Computed values

crystal  symmetry  case  functional  volume [Å³ per atom]  measured
Zr2HfCu2S8  C2/m  -  DFT-LDA  18.9  -
Ru5Nb3Ti2  P4/mmm  P = 5 GPa  r2SCAN meta-GGA  14.9  -
RuCoPtPd  Pmmm  -  DFT (PBEsol)  13.4  -
tetragonal YSi2  -  +3.6% equibiaxial strain in (001)  r2SCAN meta-GGA  19.3  unstrained YSi2 (P6/mmm): volume 17.71 Å³/atom (diffraction)
VTl2SCl5  I4mm  -  BLYP  29.7  -
SnPb2S3  Pmmn  -1% equibiaxial strain in (001)  rMS-RPBEl  26.6  -
CsBiSSe  R3m  -  r2SCAN meta-GGA  32.5  -
ZrHf3C2Te2  P3m1  -  MS-B86bl  17.5  -
CuPdHf  I4mm  -  SevenNet-l3i5 (machine-learned potential)  16.0  -
Al3ScS4F4  P3m1  -  SevenNet-0+D3(BJ) (machine-learned potential)  20.8  -
B6As5Sb  Pm  -3% equibiaxial strain in (100)  r2SCAN meta-GGA  13.7  -
FePd  R-3m  -  DFT (PBEsol)  13.2  -